DFT results

## Hf₃SSe₅ (space group P3m1), at 1 GPa
PBE+D3(BJ) results
cell volume per atom: 23.1 Å^3/atom

## stannite Cu₂ZnGeSe₄, at 6 GPa
DFT-PBEsol results
cell volume per atom: 20.0 Å^3/atom
lab value: Cu2ZnGeSe4 (I-42m) at ambient pressure: volume = 21.73 Å³/atom (diffraction)